Calculated properties

Crystal  Space group  System  Functional  Result  lab value
hexagonal AlVTiN  P-6m2, no. 187  -  DFT (LDA)  N(E) within ~0.2 eV of EF 0.629 states/eV per atom  -
monoclinic Pb2ZnI6  C2/m, no. 12  -  r2SCAN+rVV10  direction-averaged hole mass mh (harmonic mean) 0.805 m_0  -
Na2Pd3O4  Immm  -  DFT-PBEsol  V/N 12.1 Å³ per atom  -
tetragonal PbPdBaSi2  I4mm, no. 107  using the BaPdGeSi2 cell parameters  SevenNet-l3i5 (machine-learned potential)  lowest ω_opt(Γ) (< 0 if imaginary) 49.55 cm⁻¹  -
tetragonal magnesium boronitride  P4/mmm, no. 123  -  DFT-PBEsol  elastic modulus C33 271.3 GPa; elastic modulus C44 21.05 GPa; Poisson's ratio (Voigt–Reuss–Hill average) 0.313; polycrystalline longitudinal elastic wave velocity vl 8.231 km s⁻¹; transverse acoustic velocity vT in polycrystalline form 4.297 km s⁻¹; ΘD (elastic) 650.6 K  -
hexagonal lanthanum sulfofluoride  P63/mmc, no. 194  -  DFT (r2SCAN)  lowest ω_opt(Γ) (< 0 if imaginary) 84.27 cm⁻¹; average κL at 300 K 4.465 W m-1 K-1; lattice thermal conductivity κ⊥ (normal to c) at 300 K 4.856 W m-1 K-1; lattice thermal conductivity parallel to c (300 K) 3.683 W m-1 K-1; direction-averaged lattice contribution to the thermal conductivity at 300 K with every element isotopically pure 4.470 W m-1 K-1  -
2-manganese tetraphosphide  P-1, no. 2  (010) plane strained biaxially by +1%  DFT (r2SCAN)  V/N 14.8 Å³ per atom  unstrained MnP4 (P-1): volume = 14.61 Å³/atom (diffraction)
monoclinic Be2Ge2BiSb3  C2, no. 5  -  hybrid DFT (HSE06)  calculated VBM–CBM gap 0.44 eV  -
tetragonal Ga2RbKTe4  I422, no. 97  -  DFT (r2SCAN)  direction-averaged hole mass mh (harmonic mean) 0.641 m_0; maximum zone-centre vibrational frequency of the computational cell 225.9 cm⁻¹; enthalpy of mixing ΔH_mix from the I4/mcm end members RbGaTe2 and KGaTe2 2.394 meV/atom  -
monoclinic Bi2SrBaS5  Cm, no. 8  -  DFT-PBEsol  εs 38.0  -
rhombohedral Zn3CdBe3Te7  R3m, no. 160  -  DFT-PBEsol  ΘD (elastic) 242.7 K  -
NaGaS2  I4/mcm  -  DFT (r2SCAN)  V/N 21.9 Å³ per atom  -
rhombohedral aluminium  R-3m, no. 166  -  BEEF-vdW  V/N 23.7 Å³ per atom  Al (Fm-3m): volume = 16.41 Å³/atom (diffraction)
tetragonal Rh4TiAl3  P4/mmm, no. 123  -  PET-OMat-S (machine-learned potential)  elastic modulus C44 98.88 GPa; Poisson's ratio (Voigt–Reuss–Hill average) 0.329; polycrystalline longitudinal elastic wave velocity vl 5.957 km s⁻¹; transverse acoustic velocity vT in polycrystalline form 3.007 km s⁻¹; ΘD (elastic) 417.3 K  -
tetragonal Os2YP2  I4/mmm, no. 139  -  optB88-vdW  N(E) within ~0.2 eV of EF 0.331 states/eV per atom  -
tetragonal AlTiY2C  P4/mmm, no. 123  -  DFT-PBEsol  compression modulus 101 GPa  -